Simulation summary

According to PBEsol, monoclinic ReSe4Sn (No. 12) has a magnetic moment of 0.2 μB per atom.
At the TASK level, Al$_{2}$BiLaO$_{6}$ (P4/mmm) (remark: doubtful) shows a hole mass (harmonic mean over directions) of 1.258 m_e.
At the SevenNet-0+D3(BJ) (machine-learned potential) level, AlGaSSeTe (P1) ((100)-plane biaxial strain: -1%) shows an energy relative to the unstrained cell of 1.270 meV/atom and a mean in-plane stress, positive in tension of -0.830 GPa.
At the rev-vdW-DF2 level, LaLuSc$_{2}$Se$_{6}$ (P3m1) (uniaxial strain ∥ [1$\bar{1}$00]: -4.5%, transverse dimensions constant) shows a calculated smallest direct gap of 0.957 eV.
At the PET-OMAD-S (machine-learned potential) level, Hg$_{2}$MgS$_{2}$Se (I4mm) shows a formation energy of -0.5 eV per atom.
Experimentally, unstrained AlNi (Pm-3m) has a volume of 11.96 Å³/atom (diffraction). According to MEAM (force field), AlNi (C2/m) ((001)-plane biaxial strain: -3%) (remark: doubtful: it relaxed to a cell whose proportions differ from the given one's by over 8%) has a volume of 13 Å³ per atom.
According to MACE-MPA-0 (machine-learned potential), Pt$_{2}$Ti (I4$_{1}$/amd) has an elastic constant C44 of 105.2 GPa, a Poisson's ratio (Hill average) of 0.322, a longitudinal speed of sound in a polycrystal of 4.763 km/s, a transverse speed of sound in a polycrystal of 2.442 km/s and an elastic Debye temperature of 326.9 K.
According to PET-OMat-S (machine-learned potential), In$_{2}$NP (P3m1) (P3m1 configuration, 25% heteroatomic pairs) has a volume of 21 Å³ per atom.
At the PBEsol level, CrRh$_{5}$ (P4/mmm) (+1.2% [100] uniaxial strain) shows a density of states within about 0.2 eV of the Fermi level of 1.143 states/eV per atom, an energy relative to the unstrained cell of 2.550 meV/atom and a uniaxial stress, positive in tension of 5.242 GPa.
According to WC, LuNiF5 (C2/c) has a largest spin moment on one atom of 1.706 μB.
According to rev-vdW-DF2, Hf$_{2}$S$_{3}$Se$_{3}$Ta (Cm) (at the lattice parameters of TaPt$_{2}$S$_{3}$Se$_{3}$) has a density of states within about 0.2 eV of the Fermi level of 0.314 states/eV per atom.
According to PBEsol, K3TaSeTe3 (R3m) (+1% uniaxial strain along [0001], other dimensions held) has a hole mass (harmonic mean over directions) of 0.648 m_e, an energy relative to the unstrained cell of 0.258 meV/atom and a uniaxial stress, positive in tension of 0.252 GPa.
At the r2SCAN level, CoNi5 (P-62m) shows a magnetic moment of 0.9 μB per atom.
At the HSE06 level, AgAuCs$_{2}$P$_{2}$Rb$_{2}$ (C2) ([010]–[100] shear strain: +3.6%) shows an electron effective mass of 0.46 electron masses.
At the HSEsol level, ordered SnTaTe$_{0.25}$Se$_{0.75}$ (I4mm) shows a calculated band gap of 0.0 eV.
According to MACE-MPA-0 (machine-learned potential), MoNiSi$_{3}$Ti (Amm2) (remark: without LO-TO splitting) has a highest zone-center phonon of 299 cm⁻¹.
Measurements on unstrained Mn2AlB2 (Cmmm) find an ordered moment of 0.71 μB (for Mn, at 1.6 K, by neutron diffraction). According to HSE06, manganese aluminium boride MAB phase ((001)-plane biaxial strain: +2.4%) (remark: doubtful: the run may have ended in a false, metastable or unconverged electronic or spin state) has a density of states within about 0.2 eV of the Fermi level of 0.131 states/eV per atom, a spin polarisation near the Fermi level of 62.31 %, a largest spin moment on one atom of 0.639 μB, an energy relative to the unstrained cell of 18.52 meV/atom and a mean in-plane stress, positive in tension of 13.39 GPa.
According to SevenNet-l3i5 (machine-learned potential), Fe$_{7}$Hf$_{4}$MnTa$_{4}$ (P$\bar{4}$3m) has a lowest optical phonon at the zone centre (negative if imaginary) of 52.83 cm⁻¹.
At the PBEsol level, Cu$_{3}$S$_{3}$TaTe (R3m) (+2% [1$\bar{1}$00] uniaxial strain) shows a volume of 22 Å³ per atom.
Measurements on ZrN (Fm-3m) find a volume of 11.99 Å³/atom (diffraction). According to r2SCAN, zirconium(III) nitride (P6$_{3}$/mmc) has a volume of 12 Å³ per atom.
According to GFN1-xTB (tight binding), Pt (Fm-3m) (-2.4% uniaxial strain along [001]) has an energy relative to the unstrained cell of -0.343 meV/atom and a uniaxial stress, positive in tension of 0.283 GPa.
According to PBEsol, F$_{4}$MnZn (Pnc2) (remark: not the ground state) has a lowest optical phonon at the zone centre (negative if imaginary) of 98.18 cm⁻¹.
At the HSE06 level, Ba$_{2}$O$_{8}$P$_{2}$Sr (R$\bar{3}$m) shows a calculated smallest direct gap of 7.239 eV and a hole mass (harmonic mean over directions) of 2.235 m_e.
According to r2SCAN, AgCuPbY (F$\bar{4}$3m) has a formation energy of -0.2 eV per atom.
According to B3PW91, ordered Zn$_{0.5}$Hg$_{0.5}$S$_{0.25}$Se$_{0.75}$ (P3m1) (+2.4% biaxial strain in (0001), no Poisson relaxation) has a calculated smallest direct gap of 1.025 eV.
At the PET-OMat-S (machine-learned potential) level, Cu$_{2}$Ga$_{2}$La (P4/nmm) (at the lattice parameters of LaIr$_{2}$Ga$_{2}$) shows a shear modulus (Hill average) of 21.11 GPa, a Young's modulus (Hill average) of 57.56 GPa, an elastic constant C11 of 119.5 GPa, an elastic constant C12 of 34.52 GPa, an elastic constant C13 of 59.75 GPa and an elastic constant C33 of 86.02 GPa.
At the BLYP level, HfIrSn (P$\bar{6}$2m) (remark: doubtful: it includes the strain energy of another functional's geometry) shows a formation energy of -0.5 eV per atom.
At the HSE06 level, F$_{6}$InSrV (P312) (at the lattice parameters of CaInVF$_{6}$) shows a mean distance to the nearest neighbour of 2.079 Å and a mean distance from the Sr site to its 6 nearest neighbours of 2.376 Å.
Measurements on unstrained Bi2Se2Te (R-3m) find a volume of 29.43 Å³/atom (diffraction). At the GFN1-xTB (tight binding) level, skippenite (Bi2Se2Te) (R-3m) (+4.5% biaxial strain in the (11-20) plane) shows a volume of 29 Å³ per atom.
According to LDA, Al$_{3}$VZr$_{2}$ (R$\bar{3}$m) ((10$\bar{1}$0)-layered antiferromagnetic order) has a density of states within about 0.4 eV of the Fermi level of 0.899 states/eV per atom and a largest spin moment on one atom of 0.000 μB.
According to PBEsol, La$_{2}$O$_{6}$SrTi (R$\bar{3}$) has a hole mass (harmonic mean over directions) of 1.537 m_e, a shear modulus (Hill average) of 47.92 GPa, a Young's modulus (Hill average) of 124.7 GPa, an elastic constant C11 of 221.2 GPa and an elastic constant C12 of 94.51 GPa.
According to r2SCAN, S$_{2}$Se$_{2}$VZr (P$\bar{6}$m2) has a magnetic moment of 0.2 μB per atom.